Compound; Space group; System; measured; Theory; Remark; Result
SnGe2Si7; Cm; neutral Si vacancy (site 7 of 7), 30-atom cell, from the pure elements; -; SevenNet-l3i5 (machine-learned potential); -; defect formation energy 1.9 eV
Ge3C; P3m1, no. 156; -; -; LDA; doubtful; density of states within about 0.4 eV of the Fermi level 0.181 states/eV per atom
GaAl3P3As; Pmm2, no. 25; Sn_Ga defect, 1 in 4; -; PBE; -; "calculated widest gap near the Fermi level 1.409 eV; calculated gap between filled and empty levels 0.000 eV"
Si3CGe2; P3m1; neutral C-on-Ge antisite (site 1 of 2), 24-atom cell; -; r2SCAN; -; density of states within about 0.4 eV of the Fermi level 0.105 states/eV per atom
BiSeI; Pnma; (010) surface, 8.5 Å film; bulk BiSeI (Pnma): optical gap 1.32 eV (light polarised E perpendicular to c); HSE06@PBE; -; calculated band gap 2.7 eV
GeSiO4; C2, no. 5; -; -; PBEsol; -; "lattice constant a 8.913 Å; lattice constant b 5.043 Å; lattice constant c 8.423 Å; density 2.890 g/cm³; mean distance to the nearest neighbour 1.674 Å; β of the conventional cell 90.95 °"
ZrSiC2; R3m, no. 160; v_C⁰ defect (next to 1 Si), under +3.6% of biaxial strain in the (0001) plane (on the ordered crystal's own axes), 28-atom cell; -; HSE06@PBE; -; "calculated widest gap near the Fermi level 0.919 eV; calculated gap between filled and empty levels 0.919 eV"
In2AlSb3; I-4m2; -; -; PBE+D3; doubtful: it includes the strain energy of another functional's geometry; energy of formation -0.1 eV per atom
yellow-phase cesium lead iodide; -; (010) facet, 4.8 Å film; -; r2SCAN; -; electron affinity 2.7 eV
Mn3Sn; P6_3/mmc, no. 194; (0001) facet, 6.4 Å film; -; PBEsol; -; work function 4.5 eV
In; R-3m; -; -; r2SCAN; -; density of states within about 0.4 eV of the Fermi level 0.430 states/eV per atom
Si4GeC3; P-43m; neutral Si-on-C antisite, 32-atom cell, from the pure elements; -; PET-OMAD-S (machine-learned potential); -; defect formation energy 0.6 eV
diiron boride (Fe2B); I4/mcm, no. 140; Mn_Fe defect, 25% Mn; -; revPBE; -; "density of states within about 0.4 eV of the Fermi level 0.907 states/eV per atom; spin polarisation near the Fermi level 5.92 %; net spin moment of the cell 5.816 μB; largest spin moment on one atom 1.764 μB"
Co2NiSi6; I4/mmm, no. 139; (100) facet, 3.8 Å film; -; PBEsol; doubtful: it includes the strain energy of another functional's geometry; surface energy 1.8 J/m²
mercury telluride (HgTe); -; (110)-oriented film, about 7 Å thick, with S for the outermost Te; -; HSE06@PBE; -; ionization potential 6.0 eV
orthorhombic germanium selenide; -; 2D slab, 4 layers; GeSe (orthorhombic layered, Pnma): ionisation energy 5.48 eV (XPS); HSE06@PBE; -; ionization potential 5.0 eV
SnGeO4; Cmmm, no. 65; (100) facet, 9.7 Å film; -; HSE06@PBE; -; calculated smallest direct gap 2.139 eV
scandium tantalate (ScTaO4); Cmmm, no. 65; under -1.6% of biaxial strain in the (001) plane ({001} on the underlying tetragonal axes); -; PBE; -; "calculated widest gap near the Fermi level 2.575 eV; calculated gap between filled and empty levels 2.575 eV"
SiPBr; Ima2; S substituting for Br, 1 in 10; -; PBE+D3(BJ); -; substitution energy 0.4 eV
GaAl5N6; Cm, no. 8; O_N defect (site 2 of 6), 1 in 18; -; PBE; -; "lattice constant a 11.56 Å; lattice constant b 3.154 Å; lattice constant c 7.462 Å; mean distance from the doped site to its 4 nearest neighbours 1.981 Å; change in volume per atom 1.286 %"
B1 lead telluride; -; (001) facet, 9.7 Å film; -; r2SCAN; -; "mean distance to the nearest neighbour 3.170 Å; distance between the film's outermost nuclei 6.450 Å; shortest distance between two atoms 3.114 Å"
alpha-molybdenum diboride; P6/mmm, no. 191; -; -; optB88-vdW; -; density of states within about 0.4 eV of the Fermi level 0.514 states/eV per atom
YSi2NbO8; I-4, no. 82; P_O defect (site 1 of 2), 1 in 16; -; AM05; doubtful: it includes the strain energy of another functional's geometry; substitution energy 6.7 eV
Zn4S2SeTe; Cm; (010) surface, 4.0 Å film; -; PBE; -; "mean distance to the nearest neighbour 2.333 Å; distance between the film's outermost nuclei 3.208 Å; shortest distance between two atoms 2.270 Å"